Computed values

compound  space group  case  measured  method  calculated Eg (direct) [eV]
lutetium orthoniobate  I41/amd  at 6 GPa  -  MGGAC  4.650
ordered Sn0.125Si0.875  Cm  +1.6% biaxial strain in the (001) plane  -  GW (G₀W₀@HSE06)  1.195
wurtzite cadmium monosulfide  -  -1.5% uniaxial strain along [1-100]  unstrained CdS (P63mc): band gap = 2.42 eV  HSE  1.943
Al3P2As  I-4m2  -  -  DD-RSH-CAM  2.694
CH5NO2  Pc  at 1 GPa  -  PBEsol+D3(BJ)  4.593
SrInCuS3  Cmcm  on the lattice of SrYCuS3  -  HSE  1.440
RbO4Cl  I-42m  -  -  DFT-LDA  5.774
ordered Cd0.2Zn0.8Se0.8Te0.2  Imm2  at 1 GPa  -  r²SCAN+rVV10  1.273